First-principles data

LiOH (P4/nmm) by rev-vdW-DF2 -> volume per atom 9.0 A^3/atom; vs experimental value: volume 9.08 Å³/atom (diffraction)
La2Au3Sb (Pmm2, No. 25) by r2SCAN meta-GGA -> volume per atom 25.8 A^3/atom
Li3Al2H8(BH4) (Cmc21, No. 36) by r2SCAN meta-GGA -> volume per atom 12.6 A^3/atom
Mn2MoO6 (P42/mnm, No. 136) by r²SCAN+rVV10 -> volume per atom 10.3 A^3/atom
LiMn2AsO6 (R3) by r²SCAN+U -> volume per atom 9.4 A^3/atom
KFeH3 (P63/mmc) by GGA-PBE -> volume per atom 13.3 A^3/atom
AgAu2RhO4 (C2/m) by GGA-PBEsol -> volume per atom 13.8 A^3/atom
LiMg2MnH6 (P-3m1, No. 164) by r2SCAN meta-GGA -> volume per atom 9.1 A^3/atom
Co9Ni7H4 (Cmmm) by r2SCAN meta-GGA -> volume per atom 9.2 A^3/atom
Ca2Ge (dicalcium germanide) (Fm-3m, No. 225) by r2SCAN meta-GGA -> volume per atom 30.7 A^3/atom; vs experimental value: Ca2Ge (P63mc): volume 31.39 Å³/atom (diffraction)
CH3BF2 (P21/m, No. 11) by r²SCAN+D4 -> volume per atom 10.3 A^3/atom
Zn(OH)2 (Aea2) by r²SCAN+rVV10 -> volume per atom 9.0 A^3/atom; vs experimental value: Zn(OH)2 (P212121): volume 10.66 Å³/atom (120 K, diffraction)
Hg3Ga6S11 (P1) by r2SCAN meta-GGA -> volume per atom 23.5 A^3/atom
LiMnRe3O12 (P1, No. 1) by r²SCAN+U -> volume per atom 19.4 A^3/atom
pentlandite Co8FeS8 by r2SCAN meta-GGA -> volume per atom 13.4 A^3/atom
WRu3Ga2 (Cmcm, No. 63), no spin by r2SCAN meta-GGA -> volume per atom 14.0 A^3/atom
K3NaFeCl6 (C2/m) by r²SCAN+U+rVV10 -> volume per atom 28.1 A^3/atom; vs experimental value: K3NaFeCl6 (R-3c): volume 25.49 Å³/atom (10 K, diffraction)
CuMnTeO6 (P42nm, No. 102) by HSE06 hybrid DFT -> volume per atom 10.3 A^3/atom
PtCuBe2 (Fm-3m) by r2SCAN meta-GGA -> volume per atom 10.6 A^3/atom
LiAgFe2Te4 (I-42m, No. 121) by r²SCAN+rVV10 -> volume per atom 28.6 A^3/atom
CaFe2S4 (Pmna, No. 53) by r2SCAN meta-GGA -> volume per atom 23.6 A^3/atom
RbPbI3 (rubidium triiodoplumbate) (Cmcm, No. 63) by r²SCAN+rVV10 -> volume per atom 42.9 A^3/atom
NaCu(CN)2 (P63/mmc, No. 194) by r2SCAN meta-GGA -> volume per atom 16.4 A^3/atom
Co2Ga2Se2S3 (P-3m1) by r2SCAN meta-GGA -> volume per atom 20.5 A^3/atom